How well do first-principles methods describe 4H-SrMnO3?

Volume: calculated: PBE0 11.56 Å³/atom; r²SCAN+U 11.67 Å³/atom; r²SCANh 11.52 Å³/atom; r²SCAN+rVV10 11.45 Å³/atom; r²SCAN+U+rVV10 11.53 Å³/atom; r2SCAN meta-GGA 11.59 Å³/atom; DFT (PBE) 11.85 Å³/atom; HSE06 hybrid DFT 11.57 Å³/atom | lab: 11.64 Å³/atom (diffraction)
Bulk modulus: calculated: r2SCAN meta-GGA 142 GPa; r²SCAN+U 140 GPa; r²SCAN+U+rVV10 145 GPa | lab: 115.6 GPa (4-layer polytype, powder, synchrotron XRD in diamond anvil cell)
Néel temperature: calculated: r²SCAN+U fit to orders, Monte Carlo 150 K; r²SCAN+U+rVV10 fit to orders, Monte Carlo 159 K | lab: 270 K (4H, lower transition, three-dimensional order); 278 K